Simulation summary

Within PBEsol, Lu2AlGaN4 in C2/m is found to have a volume of 11.0 Å³/atom.

Bi2Se3 in R-3c was studied in LDA, where its volume equals 30.2 Å³/atom. Experimentally, Bi2Se3 (R-3m) has a volume of 28.38 Å³/atom (diffraction).

Ti2CSi in P63/mmc (+1% biaxial strain in the (0001) plane) was studied in HISS, where its volume equals 12.7 Å³/atom.

Within PET-OMAD-S (machine-learned potential), W2VB4 in Immm is found to have a volume of 9.2 Å³/atom.

Ti5MoC3N3 in P3m1 was studied in GFN1-xTB (tight binding), where its volume equals 9.7 Å³/atom.

Within r2SCAN, SrIn4 in I4/mmm is found to have a volume of 29.2 Å³/atom.

Y2SiS in P4/mmm was studied in LDA, where its volume equals 21.7 Å³/atom.

Within PBEsol, stannite Cu2MnSnS4 in I-42m (biaxial ε∥ = +0.5%, (110) plane) is found to have a volume of 19.7 Å³/atom.